Computed values

crystal	space group	case	method	result	experimental value
La2CaSe4	Fd-3m	-	HSE06 hybrid DFT	calculated minimum direct band gap 3.104 eV	-
WIn6O12	R-3	-3% (0001) biaxial strain	B3LYP	calculated minimum direct band gap 4.168 eV	-
AlCsSeS	Ama2	+0.5% uniaxial strain parallel to [001]	r²SCAN50	calculated minimum direct band gap 6.431 eV; total energy per atom referenced to zero strain 0.031 meV per atom; stress along the uniaxial loading direction (positive for tension) 0.057 GPa	-
hexagonal Al4SiC4	-	+2.25% strain along the [11-20] axis, no transverse cell relaxation	HSE06 hybrid DFT	calculated minimum direct band gap 2.669 eV	unstrained Al4SiC4 (hexagonal wurtzite-type Al4SiC4, P63mc): smallest direct gap 3.2 eV (phase modulated spectroscopic ellipsometry)
ordered Rb0.25K0.5Na0.25Br	P2/m	+1.5% (001) biaxial strain	HSE03	calculated minimum direct band gap 5.022 eV	-
MgTe	P3m1	-	DFT (PBEsol)	calculated minimum direct band gap 2.351 eV	MgTe (F-43m): band gap 3.6 eV
ordered CsSnCl2.5I0.5	Amm2	+2% (001) biaxial strain	HSE06 hybrid DFT	calculated minimum direct band gap 2.108 eV; total energy per atom referenced to zero strain 4.172 meV per atom; mean in-plane normal stress in the tension-positive convention 0.824 GPa	-
Ga4CN2O	I-42m	-	HSE12s	calculated minimum direct band gap 3.097 eV	-
In2GaAlP4	Pm	-	TASK	calculated minimum direct band gap 1.978 eV	-
Ga4BP5	I-4m2	-	r2SCAN meta-GGA	calculated minimum direct band gap 0.897 eV	-
NbAlO4	F-43m	-	BLYP	calculated minimum direct band gap 4.957 eV	-
AgNa2AsSe4	I-4	using the Na2AgAsS4 cell parameters	DSH	calculated minimum direct band gap 1.706 eV	-
AuCa2As	R3m	-	SCAN0	calculated minimum direct band gap 1.716 eV	-
w-BN	P63mc	-1% biaxial strain in the (11-20) plane	HSE06 hybrid DFT	calculated minimum direct band gap 9.914 eV	BN (hexagonal (layered), P63/mmc): smallest direct gap 6.42 eV (film, 300 K, photocurrent excitation spectroscopy)
Sn2Ba3O7	Cmmm	+2% (001) biaxial strain	r²SCAN+D3(BJ)	calculated minimum direct band gap 2.513 eV	-
CdHg4SSe4	Imm2	-	HSE06 hybrid DFT	calculated minimum direct band gap 0.251 eV	-
Ge2Si	Imm2	-	r²SCAN50	calculated minimum direct band gap 3.708 eV	-
VNO2F6	Cmmm	at 4 GPa	DSH	calculated minimum direct band gap 7.832 eV	-
Ga4NAs2Sb	I-42m	at 0.5 GPa	r2SCAN meta-GGA	calculated minimum direct band gap 0.638 eV	-
ordered Mo0.75W0.25O3	P1	-3% (001) biaxial strain	AM05	calculated minimum direct band gap 1.866 eV	-
ordered Rb0.5Li0.5Br	Immm	at 4.5 GPa	HSE06 hybrid DFT	calculated minimum direct band gap 5.629 eV	-
WLa6O12	R-3	-	r2SCAN meta-GGA	calculated minimum direct band gap 3.615 eV	-
GaAgSe2	P-4m2	-	HISS	calculated minimum direct band gap 1.390 eV	GaAgSe2 (I-42d): band gap 1.83 eV
AlN	F-43m	+3.38% shear, axes [110] and [001]	HSE06 hybrid DFT	calculated minimum direct band gap 5.404 eV	AlN (F-43m): smallest direct gap 5.93 eV (film, spectroscopic ellipsometry)